First-principles data

Calculations on CsCrCl3 (C2/m) with PBEsol (remark: not the ground state) yield a cell length a of 12.41 Å, a length of lattice vector b of 7.111 Å, a c of 6.125 Å, a theoretical density of 3.580 g cm⁻³, a mean nearest-neighbour (NN) spacing of 2.613 Å and a β (conventional cell) of 91.06 °.
Calculations on a P substitutional on Si (P_Si) in Si3Sn5 (P-43m, No. 215) (1 in 12) with PBEsol yield a cell length a of 6.138 Å, an average nearest-neighbor distance at the 4-coordinate dopant site of 2.642 Å and a relative variation of the volume per atom of 0.503 %.
With PBE, we obtain for α-Ti (P6_3/mmc, No. 194) a cell length a of 2.937 Å and a c of 4.656 Å. Experiment gives it a = 2.95, c = 4.686 Å.
With PBE, we obtain for Sn substituting for Sb in Ta3Sb (Pm-3n) (1 in 8) a cell length a of 5.302 Å, an average nearest-neighbor distance at the 12-coordinate dopant site of 2.969 Å and a relative variation of the volume per atom of 0.137 %.
Calculations on Al substituting for Si (6-fold site) in SnGe3Si2N8 (R3m) (1 in 4) with PBEsol yield a cell length a of 5.845 Å, a c of 14.28 Å, an average nearest-neighbor distance at the 6-coordinate dopant site of 2.011 Å and a relative variation of the volume per atom of 1.133 %.
With PBE, we obtain for CsCaCl3 (Cmmm) (under -1.5% of biaxial strain in the (110) plane (on the ordered crystal's own axes)) a cell length a of 7.613 Å, a length of lattice vector b of 7.818 Å and a c of 5.383 Å.
With PBE, we obtain for B1 CTa a cell length a of 4.474 Å. In the lab, it shows a = 4.455 Å.
With PBE, we obtain for a Sb substitutional on Pt (Sb_Pt) in F6LiPt (R-3, No. 148) (1 in 4) a cell length a of 5.223 Å, a c of 13.73 Å, an average nearest-neighbor distance at the 6-coordinate dopant site of 1.919 Å and a relative variation of the volume per atom of 2.139 %.
With PBE, we obtain for R8 Si (R-3, No. 148) a cell length a of 9.459 Å, a c of 5.664 Å, a theoretical density of 2.550 g cm⁻³, a mean nearest-neighbour (NN) spacing of 2.368 Å and a closest contact distance among atoms other than hydrogen of 2.363 Å. Measurements on Si (diamond type, Fd-3m) find a density of 2.33 g/cm³.
With r²SCAN, we obtain for a Sn substitutional on Nb (Sn_Nb) in InNbO4 (P2/c, No. 13) (1 in 4) a cell length a of 4.860 Å, a length of lattice vector b of 5.828 Å, a c of 5.207 Å, an average nearest-neighbor distance at the 6-coordinate dopant site of 2.068 Å and a relative variation of the volume per atom of 1.333 %.
Calculations on a Fe substitutional on Ga (Fe_Ga) in Al3GaN4 (P3m1, No. 156) (1 in 4) with PBEsol yield a cell length a of 3.130 Å, a c of 10.09 Å, an average nearest-neighbor distance at the 4-coordinate dopant site of 1.946 Å and a relative variation of the volume per atom of 0.086 %.
Calculations on a Sn substitutional on Ge (Sn_Ge) in MnP-type GePt (1 in 16) with PBEsol yield a cell length a of 5.785 Å, a length of lattice vector b of 3.711 Å, a c of 6.106 Å, an average nearest-neighbor distance at the 6-coordinate dopant site of 2.684 Å and a relative variation of the volume per atom of 1.246 %.
Calculations on Al4CuPt (P4/mmm, No. 123) with PBEsol yield a cell length a of 4.115 Å and a c of 5.825 Å.
With PBE, we obtain for Al2PAs (P3m1) a cell length a of 3.967 Å and a c of 6.519 Å.
Calculations on a Cl substitutional on S (Cl_S) (site 2 of 7) in Hf4OS7 (P1, No. 1) (7.14% Cl) with PBEsol yield a cell length a of 5.968 Å, a length of lattice vector b of 6.021 Å, a c of 6.333 Å, an average nearest-neighbor distance at the 3-coordinate dopant site of 2.637 Å and a relative variation of the volume per atom of -0.064 %.
With PBE, we obtain for a C substitutional on N (C_N) in AsGaInN (R3m, No. 160) (1 in 7) a cell length a of 3.789 Å, a c of 19.00 Å, an average distance from the dopant site to its nearest neighbor of 1.971 Å and a relative variation of the volume per atom of 0.054 %.
With PBE, we obtain for Ta substituting for Zr in CdZrCSe (P3m1) (1 in 9) a cell length a of 4.020 Å, a c of 6.613 Å, an average distance from the dopant site to its nearest neighbor of 1.884 Å and a relative variation of the volume per atom of -0.706 %.
With PBE, we obtain for GeO3Pb (R3c, No. 161) a cell length a of 5.509 Å and a c of 13.48 Å.
With PBEsol, we obtain for BaSi4Sr (P2/m, No. 10) a cell length a of 5.141 Å, a length of lattice vector b of 4.021 Å and a c of 6.912 Å.
With r²SCAN, we obtain for AuPd (R-3m, No. 166) a cell length a of 2.853 Å and a c of 13.83 Å.
Calculations on a S substitutional on Br (S_Br) in BrLi (I4/mmm, No. 139) (under +2% of biaxial strain in the (001) plane, 1 in 16) with PBE yield a cell length a of 3.973 Å, a c of 5.434 Å, an average nearest-neighbor distance at the 6-coordinate dopant site of 2.666 Å and a relative variation of the volume per atom of 0.109 %.
With PBE+D3(BJ), we obtain for a P substitutional on S (P_S) (next to 3 Ta) in S2Se2TaW (P3m1, No. 156) (25% P) a cell length a of 3.290 Å, a c of 12.36 Å, an average nearest-neighbor distance at the 3-coordinate dopant site of 2.447 Å and a relative variation of the volume per atom of 0.211 %.
With PBEsol, we obtain for N substituting for O (site 2 of 3) in WO3 (P21/c) (8.33% N) (remark: doubtful) a cell length a of 5.355 Å, a length of lattice vector b of 5.360 Å, a c of 7.791 Å and a relative variation of the volume per atom of 2.421 %.
Calculations on C4Si3W (P3m1, No. 156) with r²SCAN yield a cell length a of 3.092 Å and a c of 21.17 Å.